crystal; space group; case; method; remark; result; measured
2H-MoTe2; P6_3/mmc, no. 194; uniaxial strain ε = +1% along [11-20]; r²SCAN+rVV10; -; calculated min. direct gap 1.051 eV; MoTe2 (P63/mmc): smallest direct gap 1.06 eV (roughly, as the A exciton's energy, at an unstated temperature, by spectroscopic ellipsometry, on exfoliated multilayer flakes)
paraguanajuatite (Bi2Se3); -; (0001) in-plane biaxial strain of +1%; PBE+D3(BJ); -; lattice strain perpendicular to the (0001) planes -1.118 %; -
B2 InPd; -; -; GGA-PBE; -; "elastic modulus C44 44.54 GPa; Hill-averaged Poisson ratio 0.387; polycrystalline longitudinal sound velocity 3.844 km s⁻¹; transverse sound velocity v_t of the polycrystalline aggregate 1.654 km s⁻¹; Debye temperature derived from elastic moduli 212.3 K"; -
BCoRu; Fmmm, no. 69; -; PET-OMat-S (machine-learned potential); -; "VRH shear modulus G 73.94 GPa; Hill Young's modulus E_H 202.5 GPa; Hill-averaged Poisson ratio 0.369; polycrystalline longitudinal sound velocity 6.184 km s⁻¹; transverse sound velocity v_t of the polycrystalline aggregate 2.814 km s⁻¹; Debye temperature derived from elastic moduli 436.5 K"; -
ScInN2; R-3m; -1.2% biaxial strain in the (0001) plane; GGA-PBEsol; -; cell volume per atom 11.6 A^3/atom; -
rammelsbergite (NiAs2); Pnnm; +1.6% biaxial strain in the (001) plane; rev-vdW-DF2; -; calculated energy band gap 0.00 eV; unstrained NiAs2 (β, rammelsbergite, marcasite type, Pnnm): band gap 0.05 eV (ceramic, approximate thermal gap from 400-500 K data, sintered sample, resistivity versus temperature)
β-CdH2O2; -; (0001) in-plane biaxial strain of -0.8%; HSE06@PBE; -; calculated min. direct gap 3.666 eV; -
Cd4S5SeZn2; P3m1, no. 156; -; MACE-MPA-0+D3(BJ) (machine-learned potential); without LO-TO splitting; highest optical phonon frequency at Γ 320 cm-1; -
Hf2NiSi4Zr; Pm, no. 6; -; optB88-vdW; -; electronic density of states near the Fermi level (within about 0.2 eV) 0.534 states/eV per atom; -
ordered Na0.5Li0.5Ta0.5Nb0.5O3; R3, no. 146; (0001) in-plane biaxial strain of +2.4%; HSE06@PBE; -; calculated energy band gap 4.96 eV; -
B1 PbTe; -; uniaxial ε_[001] = +1.5%, ε_⊥ = 0; HSE03; -; calculated energy band gap 1.11 eV; unstrained PbTe (rock salt, Fm-3m): band gap 0.32 eV (300 K)
ordered Ge0.625Si0.375; P3m1, no. 156; (0001) in-plane biaxial strain of +1.5%; Tersoff (force field); without LO-TO splitting; highest optical phonon frequency at Γ 431 cm-1; -